Within PBE0, cubic perovskite CsCdCl3 is found to have a computed widest DOS gap near the Fermi level E_F of 3.585 eV and a computed occupied-unoccupied gap of 3.585 eV. Measurements on CsCdCl3 (P63/mmc) find an optical gap of 4.75 eV (optical absorption).